First-principles data

We ran MACE-MPA-0 (machine-learned potential) on lead telluride (No. 194) ((11-20)-plane biaxial strain: +1.2%) (remark: without LO-TO splitting) and found that its highest zone-center phonon is 99 cm⁻¹. As measured, unstrained PbTe (rocksalt, Fm-3m) has a highest zone-centre phonon of 31.46 cm⁻¹ (296 K, inelastic neutron scattering). We ran LDA on K$_{2}$CdSiS$_{3}$Te (No. 8) and found that its electron effective mass is 0.24 electron masses. We ran LAK on TiCr2Mn (F-43m) (remark: doubtful: a missing or small moment may come from starting with too little spin, or none) and found that its formation energy is 0.5 eV per atom. We ran r²SCAN on CsHF (C2/m) and found that its theoretical smallest direct gap is 6.260 eV. When BeZn$_{2}$Te$_{3}$ (No. 44) is calculated with r²SCAN, the lowest optical phonon at the zone centre (negative if imaginary) is 59.30 cm⁻¹. When HfIn$_{3}$N$_{4}$ (No. 221) is calculated with SCAN+rVV10, the density of states within about 0.2 eV of the Fermi level is 0.258 states/eV per atom. We ran HSE06 on Hf2InN (P63/mmc) (remark: doubtful: it includes the strain energy of another functional's geometry) and found that its formation energy is -1.1 eV per atom. We ran rev-vdW-DF2 on ZnSiSe3 (R-3) and found that its theoretical band gap is 0.6 eV.